Task: estimate the r2SCAN result for zirconium aluminum nitride (Zr2AlN) (Pmmn, No. 59).
Answer: magnetic moment per atom 0.0 μ_B/atom

Task: estimate the r2SCAN+rVV10 result for Nd4As3Se (I4/mmm, No. 139).
Answer: degree of elongation of the equilibrium particle shape 1.03, flatness of the equilibrium crystal shape 1, percentage of total facet area from the dominant form in the equilibrium morphology 67 %, weighted surface energy of the Wulff shape 0.82 J/m^2, ΔEf (5 nm particle) -1.731 eV per atom and sphericity of the Wulff shape 0.81

Q: What does r2SCAN give for the Tb-Rh-Al compound TbRhAl2 (Cmcm, No. 63)?
A: The E_f is -0.9 eV per atom.

Task: estimate the r2SCAN result for La3Rh3Si2 (Pnma).
Answer: volumetric mass density 7.46 g/cm³, energy above the lowest-energy combination of other phases 3 meV/atom, atomization energy per atom 5.67 eV per atom and DOS at the Fermi level 0.56 per eV per atom

Q: What does r2SCAN+rVV10 give for strontium tin selenide (SrSnSe2) (P2_1/c, No. 14)?
A: The volumetric mass density is 5.14 g/cm³, the energy above the lowest-energy combination of other phases is 9 meV/atom and the atomization energy per atom is 4.11 eV per atom.

Q: What does a search for hops corrected in HSE06 (with a learned potential, which alone relaxed some or all structures) give for Ba8Hf3Sb4O24 (Cmmm, No. 65) (ion: Cu, by: interstitial, directions: 1)?
A: The Em (Cu_i, lowest-barrier path, HSE06) is 3.27 eV.

Q: What does derived from the study of a defect (r2SCAN, against HSE06's band edges), and from the study of self-trapping (r2SCAN, with the carrier's self-interaction removed) give for phenakite-type Li2MoO4?
A: The energy change on substituting a proton for a hole is -1.61 eV.

Task: estimate the r2SCAN result for the (01-13) surface of copper sulfide (Cu2S3) (P3m1, No. 156).
Answer: surface energy 0.4 J/m^2

Q: What does PBEsol give for Ca3La2Co6 (R-3m) (remark: the magnetic order is undecided)?
A: The largest atomic magnetic moment is 0.93 μ_B, the volume magnetization μ0M is 0.00 T, the magnitude of the spin polarization at the Fermi level is 0.00 % and the energy change from FM to the most stable non-FM ordering is -2 meV per magnetic atom.

Q: What does HSE06 give for the Mo-Ga-Al compound MoGaAl (Cmcm, No. 63)?
A: The E_f is -0.3 eV per atom.

Q: What does r2SCAN give for Ba2CeCdO5 (Ima2)?
A: The magnetic moment per atom is 0.0 μ_B/atom.

Experiment gives LiCa2Ge3 (Pnnm) a volume of 22.54 Å³/atom (diffraction).
Task: estimate the PBEsol result for lithium calcium germanide (LiCa2Ge3) (Pnnm, No. 58).
Answer: volume per atom 22 Å³ per atom